We ran PET-OMAD-S (machine-learned potential) on ordered Hf0.5Ti0.5O2 (space group P-421m) and found that its volume per atom is 11.3 Å3/atom.

We ran DFT-LDA on BaMoO8P2 (space group C2/m) (+2% uniaxial strain parallel to [001]) (remark: doubtful) and found that its DOS within ~0.4 eV of EF is 0.260 states/eV per atom and its DOS spin polarization near EF is 89.83 %.

When a nanosheet of HfS2 (hafnium disulfide) (+1.5% equibiaxial in-plane strain) is calculated with DFT (PBEsol), the strain energy Es is 5.251 meV atom⁻¹ and the mean in-plane 2D stress (positive = tensile) is 1.444 N/m.

We ran r2SCAN meta-GGA on C15 CaPd2 (space group Fd-3m) (at 12 GPa) and found that its lowest optical phonon frequency at Γ (imaginary shown as negative) is 66.45 cm⁻¹.

We ran DFT-LDA on NbOS (space group Cmmm) and found that its DOS within ~0.2 eV of EF is 0.554 states/eV per atom.

We ran MACE-MPA-0 (machine-learned potential) on Ge3Si2Sn (space group Imm2) (-3% uniaxial strain parallel to [010]) and found that its strain energy Es is 6.086 meV atom⁻¹ and its uniaxial tensile stress (negative in compression) is -2.721 GPa.

When a nanosheet of S4Se2W3 (-1.2% equibiaxial in-plane strain) is calculated with GLLB-SC, the harmonic average of the effective mass of holes over crystal directions is 0.436 m_0.

We ran PET-OMAD-S (machine-learned potential) on TaWMoP3 (space group P3m1) and found that its bulk modulus B is 218 GPa.

We ran DFT (PBE) on AlAuCu2 (space group Fm-3m) and found that its DOS within ~0.2 eV of EF is 0.267 states/eV per atom and its Fermi-surface average of vF is 12.27 10⁵ m/s.

We ran PET-MAD-S 1.6 (machine-learned potential) on C5Mo2NbV2 (space group I4/mmm) and found that its single-crystal elastic constant C44 is 100.7 GPa.

We ran MACE-MPA-0 (machine-learned potential) on BaGeO6SrZr (space group F-43m) and found that its lowest optical phonon frequency at Γ (imaginary shown as negative) is 43.01 cm⁻¹.

When B2Fe3Ni (space group Fmm2) (-3% uniaxial strain parallel to [001]) is calculated with DFT (PBEsol), the volume per atom is 8.6 Å3/atom.

When AgCrSeTe (space group R3m) (+3% (0001) biaxial strain, out-of-plane dimension fixed) is calculated with DFT (PBE), the total magnetic moment per atom is 0.75 Bohr magnetons per atom.

When ordered Hf0.5Ti0.5Si (space group Cmmm) (at 10 gigapascals) is calculated with DFT (PBEsol), the DOS within ~0.2 eV of EF is 0.444 states/eV per atom.

When Hf2NiV (space group P4/mmm) is calculated with DFT (PBEsol), the formation energy per atom is -0.17 eV/atom.

We ran HSE06 hybrid DFT on W3TiS6Se2 (space group P3m1) and found that its calculated band gap is 0.00 eV.

We ran DFT (PBE) on ordered InAs0.2Sb0.8 (space group Imm2) and found that its formation energy per atom is -0.14 eV/atom.

When Nd2O4Pd (space group I4/mmm) is calculated with SevenNet-0 (machine-learned potential), the single-crystal elastic constant C44 is 18.09 GPa, the Poisson's ratio (Voigt–Reuss–Hill average) is 0.360, the speed of sound (longitudinal, polycrystalline) is 4.996 km s⁻¹, the transverse sound velocity vt of the polycrystalline aggregate is 2.335 km s⁻¹ and the θD^el is 320.7 K.

When Ga3InSe2Te2 (space group P3m1) is calculated with DFT-LDA (remark: doubtful: it includes the strain energy of another functional's geometry), the formation energy per atom is -0.36 eV/atom.

As measured, unstrained SrTiO3 (Pm-3m) has an electronic permittivity of 6.2 (from n squared) and a refractive index of 2.417 (at 580 nm). We ran r2SCAN meta-GGA on SrTiO3 (strontium titanate) (space group Amm2) (+1.6% uniaxial strain parallel to [100]) and found that its lowest optical phonon frequency at Γ (imaginary shown as negative) is -167.6 cm⁻¹, its relative permittivity εr (electronic contribution, averaged over directions) is 5.595 and its mean long-wavelength refractive index is 2.365.

When HfTiAg (space group I4mm) (+1% biaxial strain in the (100) plane, other dimensions held) is calculated with DFT (PBEsol), the DOS within ~0.2 eV of EF is 0.517 states/eV per atom, the Fermi-surface average of vF is 3.950 10⁵ m/s, the strain energy Es is 2.817 meV atom⁻¹ and the average in-plane stress (tensile positive) is 2.709 GPa.

In the lab, NbC (Fm-3m) shows a C44 of 150 GPa (rock salt, single crystal), a Poisson's ratio of 0.229 and a Debye temperature of 637 K (NaCl type, 298 K, diffraction, X-ray Debye-Waller factors). When B1 niobium carbide is calculated with DFT (PBE), the single-crystal elastic constant C44 is 176.7 GPa, the Poisson's ratio (Voigt–Reuss–Hill average) is 0.216, the speed of sound (longitudinal, polycrystalline) is 8.690 km s⁻¹, the transverse sound velocity vt of the polycrystalline aggregate is 5.227 km s⁻¹ and the θD^el is 768.7 K.

When ordered Zr0.25Ti0.75O2 (space group C222) is calculated with DFT (PBEsol), the mass per unit volume is 4.162 g cm⁻³, the average nearest-neighbor distance is 1.938 Å, the lattice parameter a is 5.405 Å, the b is 9.894 Å, the lattice parameter c is 5.414 Å and the average Zr-site bond length (6 nearest neighbors) is 2.065 Å.

In experiments on FePS3 (C2/m), the ordered moment is 4.52 μB (monoclinic layered, single crystal, for Fe, 2 K, single-crystal neutron diffraction). When FePS3 (iron phosphorus trisulfide) (space group C2/m) is calculated with LDA+U (remark: not the ground state), the maximum atom-resolved spin moment is 3.429 μ_B.

We ran rVV10 on MnCl3 (manganese(III) chloride) (space group R3) (remark: doubtful: the gap is so narrow that the bands may be inverted) and found that its harmonic average of the effective mass of holes over crystal directions is 4.087 m_0.

When CNNb2 (space group Pmmn) (-2% uniaxial strain parallel to [001]) is calculated with DFT (PBEsol), the lattice parameter a is 3.158 Å, the b is 4.402 Å, the lattice parameter c is 6.149 Å, the mass per unit volume is 8.229 g cm⁻³, the average nearest-neighbor distance is 2.179 Å and the distance from niobium to the closest atom in its first coordination shell is 2.170 Å.

When CdSr3 (space group Fm-3m) is calculated with PW91, the lowest optical phonon frequency at Γ (imaginary shown as negative) is 42.22 cm⁻¹.

When HfTiN2Cl2 (space group Pmm2) is calculated with SevenNet-0+D3(BJ) (machine-learned potential), the bulk modulus B is 42 GPa.

We ran MACE-MPA-0 (machine-learned potential) on HgNbP4Pb3 (space group P-43m) (at 8 gigapascals) and found that its volume per atom is 25.2 Å3/atom.

When Li4Nb3Ti (space group Im-3m) is calculated with r2SCAN meta-GGA, the lowest optical phonon frequency at Γ (imaginary shown as negative) is 37.52 cm⁻¹.

When Al2Ge2Sr (space group P-3m1) is calculated with r2SCAN meta-GGA, the formation energy per atom is -0.49 eV/atom.

When vacancy-ordered double perovskite Rb2SeBr6 (space group Fm-3m) is calculated with MACE-MPA-0 (machine-learned potential), the speed of sound (longitudinal, polycrystalline) is 2.147 km s⁻¹, the transverse sound velocity vt of the polycrystalline aggregate is 1.142 km s⁻¹ and the θD^el is 115.2 K.